{"compound": "α-AuO2F6", "system": "P = 8 GPa", "method": "rev-vdW-DF2", "volume [Å3/atom]": 10.8, "experiment": "AuO2F6 (P-1) at ambient pressure: volume = 13.06 Å³/atom (diffraction)"}
{"compound": "LiSbTi2S6", "space_group": "R3", "system": "uniaxial [0001] strain of +1.5%", "method": "DFT (PBEsol)", "computed E_g [eV]": 0.59}
{"compound": "A15 Mo3Ge", "space_group": "Pm-3n", "system": "on the lattice of Mo3Si", "method": "DFT-LDA", "D(E) averaged from about 0.2 eV below to about 0.2 eV above E_F [states/eV per atom]": 0.499}
{"compound": "Pb2SnRuO6", "space_group": "P4/mmm", "system": "at 9 GPa", "method": "DFT (PBEsol)", "volume [Å3/atom]": 12.3}
{"compound": "BiAu2AsO8", "space_group": "C2", "system": "uniaxial [100] strain of +2%", "method": "DFT (PBE)", "strain energy per atom [meV atom⁻¹]": 0.742, "uniaxial stress (tension positive) [GPa]": 0.654}
{"compound": "Sn4AuIn4Cu", "space_group": "C2", "system": "+1.5% equibiaxial strain in (001)", "method": "DFT (PBEsol)", "mean biaxial stress (tension positive) [GPa]": 1.332}
{"compound": "In3PAs2", "space_group": "P3m1", "system": "P3m1 order with 17% unlike pairs", "method": "PBE+D3", "volume [Å3/atom]": 28.2}
{"compound": "NiCoO2", "space_group": "P2/m", "method": "PET-OMat-S (machine-learned potential)", "remark": "doubtful", "volume [Å3/atom]": 9.6}
{"compound": "Na4RuIrO6", "space_group": "C2", "system": "+1.5% uniaxial strain along [100]", "method": "WC", "computed E_g [eV]": 0.22}
{"compound": "ordered Al0.75In0.25N", "space_group": "C2/m", "method": "SevenNet-l3i5 (machine-learned potential)", "volume [Å3/atom]": 9.7}
{"compound": "AlGaIn2O6", "space_group": "R3", "system": "P = 2 GPa", "method": "HSE06@PBE", "computed minimum direct band gap [eV]": 4.003}
{"compound": "ordered MoS1.5Se0.5", "space_group": "P3m1", "system": "uniaxial [1-100] strain of +3.6%", "method": "HSE06@PBE", "computed E_g [eV]": 1.10, "experiment": "MoS1.5Se0.5 (alloy, P63/mmc): optical gap = 1.79 eV (1 layer, photoluminescence)"}